We ran WC+SOC on MgIn$_{2}$CdCl$_{6}$ [R3, rhombohedral] and found that its calculated direct band gap is 3.002 eV. When Ge$_{3}$Si$_{5}$ [Pmm2, orthorhombic] is calculated with HSE06, the calculated direct band gap is 1.161 eV. When AgCu$_{2}$BiF$_{8}$ [I$\bar{4}$, tetragonal] (-1.2% [110] uniaxial strain) is calculated with PBEsol, the volume per atom is 13.2 Å3/atom. When SrCaZrVO$_{6}$ [F$\bar{4}$3m, cubic] is calculated with r2SCAN, the volume per atom is 12.5 Å3/atom. We ran mBEEF on Sc$_{3}$Pt$_{2}$Ag [P4/mmm, tetragonal] and found that its volume per atom is 18.4 Å3/atom. We ran HSE12 on Zr4TiMg5 [P4/mmm] (+1% biaxial strain in the (001) plane) and found that its calculated band-gap energy is 0.00 eV. When Ga$_{4}$In$_{4}$As$_{6}$BiSb [Pm, monoclinic] is calculated with LDA, the calculated band-gap energy is 0.00 eV. When ZrMnPd6 [P4/mmm] (on the lattice of TaMnPd6) is calculated with PBEsol, the mean nearest-neighbour (NN) spacing is 2.727 Å and the average nearest-neighbor distance at the 12-coordinate Zr site is 2.760 Å. When BaCu$_{2}$O$_{3}$ [Cmmm, orthorhombic] ((001) in-plane biaxial strain of +1%) is calculated with PBEsol, the calculated band-gap energy is 0.00 eV. When Mn$_{3}$Co$_{2}$Ni$_{7}$ [Pmmm, orthorhombic] (-1.5% [100] uniaxial strain) is calculated with PBEsol, the a-axis lattice constant is 3.414 Å, the lattice parameter b is 3.524 Å, the cell parameter along the c axis is 10.58 Å, the density ρ is 9.053 g cm⁻³, the mean nearest-neighbour (NN) spacing is 2.448 Å and the shortest Co–neighbor distance in the first coordination shell is 2.439 Å. When AlB2-type TaB$_{2}$ [P6/mmm, hexagonal] is calculated with PET-MAD-S 1.6 (machine-learned potential), the formation energy per atom is -0.70 eV atom⁻¹. As measured, it has a formation enthalpy of -194.7 kJ/mol (298 K, calorimetry). When Sc$_{5}$Ga$_{3}$N$_{8}$ [C222, orthorhombic] is calculated with PET-OMat-S (machine-learned potential), the G$_{H}$ is 119.1 GPa, the isotropic Young's modulus in the Voigt–Reuss–Hill (VRH) scheme is 296.9 GPa, the E − E(P2/m ordering) is 8.479 meV atom⁻¹, the Poisson's ratio ν$_{H}$ in the Hill approximation is 0.246, the polycrystalline P-wave velocity is 8.279 km/s and the shear sound speed (polycrystalline) is 4.804 km/s. We ran LDA on Ti2PbN [R-3m] (remark: doubtful: it includes the strain energy of another functional's geometry) and found that its formation energy per atom is -1.19 eV atom⁻¹. We ran HSE06 on wolframite-type MgMoO$_{4}$ [P2/c, monoclinic] and found that its calculated band-gap energy is 3.92 eV. In the lab, MgMoO4 (C2/m) shows a band gap of 4.97 eV (single crystal, optical absorption edge). We ran AM05 on PdAuSn [F$\bar{4}$3m, cubic] and found that its formation energy per atom is -0.11 eV atom⁻¹. We ran PBEsol on V$_{2}$FeCo [P4/mmm, tetragonal] and found that its density of states within about 0.2 eV of the Fermi energy is 1.284 states/eV per atom, its mean Fermi speed is 2.125 10⁵ m/s, its spin polarization near the Fermi level is 57.89 %, its largest single-site spin moment (m$_{max}$) is 1.129 Bohr magnetons, its MCA energy (positive for easy-axis anisotropy) is -0.008 meV atom⁻¹ and its magnetocrystalline anisotropy energy per unit volume (positive values favor an easy axis) is -0.108 MJ/m³. We ran HSE06 on Mo2VReS8 [Imm2] and found that its calculated band-gap energy is 1.10 eV. When Hf3FeIr2 [P4/mmm] (+1.2% biaxial strain in the (001) plane) is calculated with LDA (remark: doubtful), the density of states within about 0.2 eV of the Fermi energy is 0.755 states/eV per atom. We ran PBEsol on BaScAgSe$_{3}$ [P2$_{1}$/m, monoclinic] (+1.6% biaxial strain in (001), no Poisson relaxation) and found that its average electron effective mass is 0.52 m0. We ran TASK on C$_{5}$H$_{8}$F$_{4}$N$_{2}$O [C2/c, monoclinic] ((001) in-plane biaxial strain of +1.5%) (remark: doubtful) and found that its average electron effective mass is 3.49 m0. We ran r2SCAN+D3(BJ) on Sb5AlN3As3 [P3m1] and found that its density of states within about 0.4 eV of the Fermi energy is 0.346 states/eV per atom. We ran rev-vdW-DF2 on V$_{5}$S$_{2}$Se$_{4}$Te$_{4}$ [P3m1, trigonal] (with the lattice vectors of Sn$_{5}$S$_{2}$Se$_{4}$Te$_{4}$) and found that its mean nearest-neighbour (NN) spacing is 2.609 Å and its average nearest-neighbor distance at the 6-coordinate V site is 2.643 Å. We ran r2SCAN+SOC on UNi$_{4}$Zn [F$\bar{4}$3m, cubic] ((001) in-plane biaxial strain of +0.8%) and found that its calculated band-gap energy is 0.00 eV. When Ba3IrO6 [C2/m] (-1.2% biaxial strain in the (010) plane) is calculated with HSE06, the largest Ir–ligand distance in the first coordination shell is 1.935 Å and the relative change in the (010) interplanar spacing is 1.239 %.